Zr2CoNiGeSb [P21/m] by r²SCAN → formation energy -0.69 eV per atom
rhombohedral Bi2TeS2 [R-3m, rhombohedral] by r2SCAN+rVV10 → formation energy -0.31 eV per atom
Tl4Ge8S3 [P-3m1] by r2SCAN+rVV10 → formation energy -0.06 eV per atom
orthorhombic MgGeN2 [Pna21] by r2SCAN+rVV10 → formation energy -0.79 eV per atom
alpha-sodium azide by r²SCAN → formation energy -0.13 eV per atom [observed: NaN3 (R-3m): formation enthalpy 21.7 kJ/mol (298.15 K)]
GeSiBr [P-3m1] by rev-vdW-DF2 → formation energy -0.28 eV per atom
monoclinic neodymium diselenide [P21/c, monoclinic] by r2SCAN+rVV10 → formation energy -1.92 eV per atom
monoclinic beryllium zinc arsenide Be2Zn7As6 [P21, monoclinic] by r²SCAN → formation energy -0.19 eV per atom
Sb2O3Cl3 [R32] by r2SCAN+rVV10 → formation energy -1.02 eV per atom
rhombohedral sodium indium tin phosphide NaInSnP2 [R3m, rhombohedral] by r2SCAN+rVV10 → formation energy -0.36 eV per atom
trigonal palladium zirconium sulfide PdZrS2 [P3m1, trigonal] by r2SCAN+rVV10 → formation energy -1.27 eV per atom
orthorhombic gold molybdenum oxide Au2MoO4 [C222, orthorhombic] by r2SCAN+rVV10 → formation energy -1.08 eV per atom
Ba2SrTe3 [Immm] by r²SCAN → formation energy -2.08 eV per atom
tetragonal aluminum antimonate [I41md, tetragonal] by r²SCAN → formation energy -2.31 eV per atom
zinc-blende mercury telluride by r2SCAN+rVV10 → formation energy -0.16 eV per atom [observed: formation enthalpy -33.9 kJ/mol (298 K)]
rhombohedral hafnium carbide Hf4C3 [R-3m, rhombohedral] by r²SCAN → formation energy -0.94 eV per atom
tetragonal BYNO [I4/m, tetragonal] by r²SCAN → formation energy -3.40 eV per atom
trigonal MgGe3O6 [P312, trigonal] by r²SCAN → formation energy -1.93 eV per atom
orthorhombic tin tungstate [Cmmm, orthorhombic] by r2SCAN+U → formation energy -1.96 eV per atom [observed: SnWO4 (phase not stated): formation enthalpy -1163 kJ/mol (298 K)]
hexagonal LaHSe [P63/mmc, hexagonal] by r2SCANh → formation energy -1.82 eV per atom
cubic yttrium aluminum vanadium oxide Y3Al3V2O12 [Ia-3d, cubic] by r²SCAN → formation energy -3.41 eV per atom
rhombohedral lithium molybdenum nitride LiMoN2 [R3m, rhombohedral] by r²SCAN → formation energy -0.63 eV per atom [observed: LiMoN2 (R3): formation enthalpy -390 kJ/mol, or -1 eV/atom (high-temperature calorimetry)]
hexagonal SrBi4Si3O13 [P63, hexagonal] by r²SCAN → formation energy -2.29 eV per atom
SnGeTe2 [Cm] by r²SCAN → formation energy -0.13 eV per atom